{"compound": "Ta3Rh5", "space_group": "Cmmm", "system": "-0.8% biaxial strain in the (001) plane", "method": "DFT (PBEsol)", "cell volume per atom [Å³/atom]": 14.9}
{"compound": "chalcopyrite BeGeN2", "method": "LC-ωPBE+SOC", "cell volume per atom [Å³/atom]": 9.0}
{"compound": "Cd3PbSe4", "space_group": "Pm-3m", "method": "r2SCAN meta-GGA", "cell volume per atom [Å³/atom]": 24.6}
{"compound": "MoW4Ta", "space_group": "P-3m1, no. 164", "method": "BLYP", "cell volume per atom [Å³/atom]": 16.9}
{"compound": "alpha-germanium telluride", "system": "ε_biax = -1.6% in the (10-10) plane", "measured": "unstrained GeTe (Fm-3m): volume 26.81 Å³/atom (diffraction)", "method": "PET-OMAD-S (machine-learned potential)", "cell volume per atom [Å³/atom]": 25.6}
{"compound": "AgSbTe", "space_group": "C2/c, no. 15", "method": "r2SCAN meta-GGA", "remark": "doubtful: two programs disagree under PBEsol", "cell volume per atom [Å³/atom]": 29.5}
{"compound": "PdCu4", "space_group": "I4/m", "measured": "PdCu4 (P42/m): volume 12.44 Å³/atom (diffraction)", "method": "AM05", "cell volume per atom [Å³/atom]": 12.0}
{"compound": "ordered Mg0.75Zn0.25O", "space_group": "P-6m2, no. 187", "system": "external pressure of 1.5 GPa", "method": "r2SCAN meta-GGA", "cell volume per atom [Å³/atom]": 10.9}
{"compound": "MgLaCuZn", "space_group": "F-43m", "method": "SCAN", "cell volume per atom [Å³/atom]": 20.8}
{"compound": "Ga2AlN3", "space_group": "Imm2, no. 44", "method": "r2SCAN meta-GGA", "cell volume per atom [Å³/atom]": 11.1}
{"compound": "HfCuLiBr6", "space_group": "R3, no. 146", "method": "r2SCAN+D3(BJ)-ATM", "cell volume per atom [Å³/atom]": 27.1}
{"compound": "VHfS4", "space_group": "P2/m, no. 10", "method": "BEEF-vdW", "remark": "doubtful: it relaxed to a cell whose proportions differ from the given one's by over 8%", "cell volume per atom [Å³/atom]": 21.7}